DFT results

Calculations on double perovskite Sr2AlNbO6 (ε_biax = +1% in the (111) plane) with hybrid DFT (HSE06) yield a theoretical smallest valence-to-conduction band gap at the same k-point of 4.517 eV, an elastic strain energy of 2.690 meV/atom and a mean in-plane stress (negative in compression) of 3.919 GPa.
Calculations on MgAg2GeSe4 in I-42m with LAK yield a theoretical smallest valence-to-conduction band gap at the same k-point of 0.877 eV.
With GLLB-SC, we obtain for BaSrHf2O6 in R3 (10 GPa) a theoretical smallest valence-to-conduction band gap at the same k-point of 8.345 eV.
With PBE0, we obtain for CsLaS2O8 in P-3m1 a theoretical smallest valence-to-conduction band gap at the same k-point of 7.573 eV.
Calculations on MgLi2SnTe4 in I-4 (1 GPa) with DFT (r2SCAN) yield a theoretical smallest valence-to-conduction band gap at the same k-point of 1.795 eV.
With hybrid DFT (HSE06), we obtain for Ca2MgPAs in Cmc2_1 (ε_biax = +2.4% in the (010) plane) a theoretical smallest valence-to-conduction band gap at the same k-point of 2.214 eV.
Calculations on BaGa2H6 in R3m with r2SCAN+D3(BJ) yield a theoretical smallest valence-to-conduction band gap at the same k-point of 3.128 eV.
Calculations on Cs2SnHgBr6 in R-3 (ε_biax = +3.6% in the (0001) plane) with hybrid DFT (HSE06) yield a theoretical smallest valence-to-conduction band gap at the same k-point of 1.785 eV, an elastic strain energy of 9.332 meV/atom and a mean in-plane stress (negative in compression) of 1.100 GPa.
Calculations on MgZn2O3 in P3m1 (5 GPa) with PBE0 yield a theoretical smallest valence-to-conduction band gap at the same k-point of 3.764 eV. Experiment gives MgZn2O3 (alloy, P63mc) a band gap of 3.99 eV (film, optical transmission).
With DD-PBE0, we obtain for ScAlN2 in P3m1 (under uniaxial strain of -2.25% in the [11-20] direction) a theoretical smallest valence-to-conduction band gap at the same k-point of 4.407 eV.
With DD-PBE0, we obtain for AlSiS in R-3m (ε_biax = +0.75% in the (0001) plane) a theoretical smallest valence-to-conduction band gap at the same k-point of 2.231 eV.
Calculations on SnGeSTe in Pm (+1% biaxial strain in the (100) plane) with rev-vdW-DF2 (remark: doubtful: the gap is so narrow that the bands may be crossed or inverted) yield a theoretical smallest valence-to-conduction band gap at the same k-point of 0.074 eV.
With SCAN+rVV10, we obtain for tetragonal LaVO4 in I4_1/amd a theoretical smallest valence-to-conduction band gap at the same k-point of 3.428 eV.
With N12-SX, we obtain for Ag2GaBO4 in I-4 (ε_biax = -0.75% in the (001) plane) a theoretical smallest valence-to-conduction band gap at the same k-point of 2.367 eV, an elastic strain energy of 0.617 meV/atom and a mean in-plane stress (negative in compression) of -1.000 GPa.
With HSE06+D3(BJ), we obtain for Sb4S3SeTe2 in R3m (+3.6% shear strain between [11-20] and [1-100]) a theoretical smallest valence-to-conduction band gap at the same k-point of 0.414 eV.
Calculations on Ca2Pb in Fm-3m with hybrid DFT (HSE06) yield a theoretical smallest valence-to-conduction band gap at the same k-point of 1.209 eV. As measured, Ca2Pb (PbCl2 type, Pnma) has a band gap of 0.46 eV.
With MVS, we obtain for rock-salt NaCl in Fm-3m (+1.6% biaxial strain in the (110) plane) a theoretical smallest valence-to-conduction band gap at the same k-point of 6.545 eV. When unstrained NaCl (Fm-3m) is measured, the band gap is 8.75 eV (at an uncertain temperature).
Calculations on BaMgO2 in P4/nmm (16 GPa) with SCAN0 yield a theoretical smallest valence-to-conduction band gap at the same k-point of 5.498 eV.
Calculations on AgIn2AsS2 in I-4m2 (4 GPa) with SOGGA11 yield a theoretical smallest valence-to-conduction band gap at the same k-point of 0.648 eV.
Calculations on InGaS2 in P21/m (+2.4% biaxial strain in the (010) plane) with TASK yield a theoretical smallest valence-to-conduction band gap at the same k-point of 2.005 eV.
Calculations on B2Al2NP3 in C2 with DFT-PBEsol (remark: doubtful: the gap is so narrow that the bands may be crossed or inverted) yield a theoretical smallest valence-to-conduction band gap at the same k-point of 0.016 eV.
With SCAN0, we obtain for KMg3ZnPAs2 in Pmm2 a theoretical smallest valence-to-conduction band gap at the same k-point of 2.713 eV.
With M11, we obtain for half-Heusler NbFeSb (ε_biax = -3% in the (001) plane) a theoretical smallest valence-to-conduction band gap at the same k-point of 6.953 eV.
Calculations on NaCl-type MgTe (ε_biax = +4.5% in the (111) plane) with hybrid DFT (HSE06) yield a theoretical smallest valence-to-conduction band gap at the same k-point of 2.116 eV. Measurements on unstrained MgTe (F-43m) find a band gap of 3.5 eV (quoted in the Experimental column of Table 1).
With DFT (r2SCAN), we obtain for Sr6SnGeNF in F-43m a theoretical smallest valence-to-conduction band gap at the same k-point of 0.225 eV.
With r2SCAN+rVV10+SOC, we obtain for ZrPbPtS6 in P3m1 a theoretical smallest valence-to-conduction band gap at the same k-point of 1.196 eV.
Calculations on Au2AsPO8 in C2 with hybrid DFT (HSE06) yield a theoretical smallest valence-to-conduction band gap at the same k-point of 3.622 eV.
Calculations on CaHOF in R3m (ε_biax = +0.8% in the (0001) plane) with vdW-DF3-opt2 yield a theoretical smallest valence-to-conduction band gap at the same k-point of 4.758 eV.
Calculations on AgBC4N4 in P-43m (under uniaxial strain of -1% in the [001] direction) with r2SCAN+rVV10 yield a theoretical smallest valence-to-conduction band gap at the same k-point of 4.647 eV.
With DFT (r2SCAN), we obtain for BaCd2N2 in P-3m1 a theoretical smallest valence-to-conduction band gap at the same k-point of 0.237 eV.
With evGW0@r2SCAN, we obtain for SrInGeH in P3m1 a theoretical smallest valence-to-conduction band gap at the same k-point of 1.253 eV.
Calculations on Ca2AuSb in Fm-3m with hybrid DFT (HSE06) yield a theoretical smallest valence-to-conduction band gap at the same k-point of 0.355 eV.